Simulation summary

Crystal, Space group, Case, observed, Method, Remark, Result
Cl4Cu2Mg, #39, P = 0.5 GPa, -, PET-MAD-S 1.6 (machine-learned potential), -, volume 22 Å³ per atom
M'-yttrium tantalate, #13, +2.4% [100]/[010] shear strain, "unstrained YTaO4 (C2/c): optical gap = 5.0 eV (single crystal, absorption edge from Tauc plots of polarized transmittance)", HSE06, -, computed min. direct gap 6.130 eV; strain energy 1.627 meV/atom; shear component of the stress tensor 1.768 GPa
iron(II) oxide, #139, -, "FeO (NaCl type, Fm-3m): bulk modulus = 146 GPa (298 K, nonstoichiometric FexO, independent of x; isothermal, with pressure derivative 4, hydrostatic X-ray compression)", PBEsol, not the ground state, incompressibility 176 GPa
AgPd2Zn, #225, -, -, optB88-vdW, -, density of states within about 0.2 eV of the Fermi energy 0.220 states/eV per atom
Na6CrS4, P63mc, spins alternating (0001) planes, -, SCAN+rVV10, -, computed min. direct gap 0.525 eV
CuSSb, #31, -, -, PBEsol, -, computed band-gap energy 0.0 eV
Ge2PdPtS6, #8, -, -, rev-vdW-DF2, -, electron effective mass m* 0.49 m_e
Al7As3P2Sb2, #8, -, -, r2SCAN, -, formation energy per atom -0.5 eV per atom